First-principles data

| crystal | symmetry | case | method | remark | result | measured |
|---|---|---|---|---|---|---|
| Ta2BS | P63/mmc | - | Eliashberg theory (on r2SCAN's linear response, with PBEsol's spin-orbit correction) | - | electron–phonon coupling constant times mean square phonon energy (r2SCAN, including any spin–orbit correction) 419 meV²; r2SCAN logarithmically averaged phonon energy ħω_log, with the spin-orbit coupling correction if any 20.0 meV | - |
| triple perovskite LiBa3Os2O9 (10-10) surface | - | - | DFT-r2SCAN | - | surface energy 0.63 J/m2 | - |
| Fe2CuGe2 (1 0 1) surface | Pmma | - | DFT-r2SCAN | - | surface energy 1.52 J/m2 | - |
| CaCu4Al8 | I4/mmm | - | DFT-r2SCAN | - | net magnetic moment μ 0.00 μ_B/atom | - |
| LaRhTeO6 | P-31c | - | r2SCAN+rVV10 | - | κ_L along a at 300 K (BTE, r2SCAN) 8.32 W m-1 K-1; phonon thermal conductivity along b at 300 K from r²SCAN Boltzmann transport calculations 8.32 W m-1 K-1; c-axis κ_lat at 300 K from first-principles Boltzmann transport (r²SCAN) 6.09 W m-1 K-1; mean free path above which phonons carry half of the heat at 300 K (Boltzmann transport, r²SCAN) 23.9 nm; lattice contribution to the thermal conductivity at 300 K (directional average, single isotope per element, r2SCAN + BTE) 7.62 W m-1 K-1; Γ_4ph/Γ_total of heat-carrying phonons at 300 K (r2SCAN, BTE) 3.4 % | - |
| Sc7Ru2Te2 | Imm2 | - | DFT-PBEsol | - | density 5.51 g/cm3; formation energy ΔE_cp relative to the most competing phases 31 meV/atom; density of states at the Fermi energy 0.93 per eV per atom | - |
| CrB-type YGe | - | - | DFT-r2SCAN | - | spectral width of the hyperbolic region 0.45 eV; C* 5; L* 71; a* (CIE 1976 L*a*b*) -2; b* (yellowness/blueness) -4; minimum plasma frequency over polarization directions 1.99 eV | - |
| Ac2ZnO2 | I4/mmm | - | Meep, on r2SCAN | - | ER of the wire-grid polarizer (WGP) at 365 nm 5.0 dB; WGP transmittance at 365 nm 83 % | - |
| BaBiO(BO3) | Pnma | - | DFT-HSE06 | - | volume 15.7 Å³/atom | - |
| ZnAlPSe | R3m | - | Boltzmann equation in r2SCAN+rVV10 | - | relative coherence contribution to the lattice thermal conductivity at 300 K (BTE, r2SCAN) 0.00 %; anisotropy factor κ_lat(max)/κ_lat(min) at T = 300 K from the BTE with the r2SCAN meta-GGA 1.30; lattice thermal conductivity along the least conductive direction at 300 K (BTE, r2SCAN) 20.96 W m-1 K-1; mean relative spectral width of the phonon modes at 300 K from Boltzmann transport theory at the r²SCAN level 0.70 %; average lattice thermal conductivity at 300 K from the Boltzmann transport equation with r2SCAN 25.13 W m-1 K-1 | - |
| Dy2Ti2O7 (dysprosium titanate) | Fd-3m | - | DFT-r2SCAN | 4f moments left out | net magnetic moment μ 0.00 μ_B/atom | - |
| ScGa2S4 | R-3m | - | r2SCAN+rVV10 | - | formation enthalpy -1.20 eV/atom | - |
| chalcopyrite zinc silicon arsenide | - | - | HSEsol | - | calculated band gap E_g 1.66 eV | band gap = 1.7 eV |
| delafossite copper gallium oxide | R-3m | - | r2SCANh | - | net magnetic moment μ 0.00 μ_B/atom | - |
| PrCoGe | P4/nmm | - | r2SCAN, with independent particles | - | thin-film extinction coefficient (k) at λ = 193 nm 2.32; refractive index n of the film at 193 nm 1.66 | - |
| ZrRhCu | Pnma | - | DFT-r2SCAN | - | formation enthalpy -0.53 eV/atom | - |
| BiMnAlO5 (1 0 0) surface | Pbam | - | r2SCAN+U | - | E_vac − E_VBM 5.51 eV | - |
| LaMg4Pd | Pmma | - | DFT-r2SCAN | - | formation enthalpy -0.36 eV/atom | - |
| RbAgPS3 | C2/m | temperature: 300 | Boltzmann equation in PET-MAD, on a structure that the potential relaxed and DFT didn't | - | average κ_L at 300 K (MLIP, BTE) 0.639 W m-1 K-1; κ_ph at 300 K along the most thermally conductive direction, from the BTE using a machine learning potential (MLP) 1.04 W m-1 K-1; lattice thermal conductivity along the least conductive direction at 300 K (BTE, machine-learned potential) 0.35 W m-1 K-1; MLIP-based Boltzmann-transport lattice thermal conductivity anisotropy (highest/lowest direction) at 300 K 2.99; κ_L,avg (300 K, isotopically pure, BTE, MLIP) 0.64 W m-1 K-1; mean relative phonon linewidth at 300 K (BTE, machine-learning potential) 4.68 % | - |
| SrBi2O6 | P-31m | - | strained cells' stresses (r2SCAN+rVV10) | - | P-wave modulus (AMSET input) 138 GPa | - |
| Pd2Si | P-62m | - | r2SCAN, quasi-harmonic to first order | - | mean linear thermal expansion coefficient at 300 K from r2SCAN 14.49 10⁻⁶/K; r²SCAN mean coefficient of linear thermal expansion (CLTE) between 300 and 1000 K 15.1 10⁻⁶/K; r2SCAN Grüneisen parameter γ at 300 K 2.95; isochoric temperature derivative of pressure at 300 K from r2SCAN 8.03 MPa/K | linear thermal expansion coefficient = 15.5 10⁻⁶/K |
| ordered MgTe0.75Se0.25 | P-4m2 | - | r2SCAN+rVV10 | - | κ_L along a at 300 K (BTE, r2SCAN) 10.79 W m-1 K-1; phonon thermal conductivity along b at 300 K from r²SCAN Boltzmann transport calculations 10.79 W m-1 K-1; c-axis κ_lat at 300 K from first-principles Boltzmann transport (r²SCAN) 8.70 W m-1 K-1; mean free path above which phonons carry half of the heat at 300 K (Boltzmann transport, r²SCAN) 94.7 nm; lattice contribution to the thermal conductivity at 300 K (directional average, single isotope per element, r2SCAN + BTE) 10.57 W m-1 K-1; Γ_4ph/Γ_total of heat-carrying phonons at 300 K (r2SCAN, BTE) 16.0 % | - |
| Ti2MoPb | Fm-3m | - | DFT-r2SCAN | - | shear modulus of elasticity 43 GPa; Young's modulus 117 GPa | - |
| La5Si3O13 | P63/m | - | r2SCAN0 | - | formation enthalpy -3.57 eV/atom | - |
| ScMoO4 | P2/c | - | r2SCAN0 | - | net magnetic moment μ 0.00 μ_B/atom | - |
| LuWN2 | Pnma | (012) surface | r2SCAN+rVV10 | - | vacuum work function 4.03 eV | - |
| Ce2ThO6 | Immm | - | DFT-r2SCAN | - | density 8.12 g/cm3; formation energy ΔE_cp relative to the most competing phases 7 meV/atom; E_coh 7.31 eV/atom | - |
| SrGe2 (strontium digermanide) | I41/amd | (1 1 0) surface | DFT-r2SCAN | - | surface energy 0.58 J/m2 | - |
| Y6CN2 | C2/m | - | DFT-r2SCAN | - | max. atomic moment 0.14 Bohr magnetons; saturation magnetic polarisation J_s 0.00 T; magnitude of the spin polarisation of the Fermi-level density of states 0.00 % | - |
| Cd2ZnSe3 (3 3 -1) surface | Cc | - | r2SCAN+rVV10 | - | surface energy 0.50 J/m2 | - |
| BiGa2S4 | P4/nnc | - | Boltzmann equation in r2SCAN+rVV10 | - | relative coherence contribution to the lattice thermal conductivity at 300 K (BTE, r2SCAN) 4.43 %; anisotropy factor κ_lat(max)/κ_lat(min) at T = 300 K from the BTE with the r2SCAN meta-GGA 2.25; lattice thermal conductivity along the least conductive direction at 300 K (BTE, r2SCAN) 3.37 W m-1 K-1; mean relative spectral width of the phonon modes at 300 K from Boltzmann transport theory at the r²SCAN level 1.61 %; average lattice thermal conductivity at 300 K from the Boltzmann transport equation with r2SCAN 4.78 W m-1 K-1 | - |
| TmMg16Al12 | I-43m | - | phonons alone in r2SCAN, at 300 K | - | r2SCAN electron mean free path at 300 K, including any spin-orbit correction 9.9 nm; ρ_ph(300 K) 23.83 micro-ohm cm | - |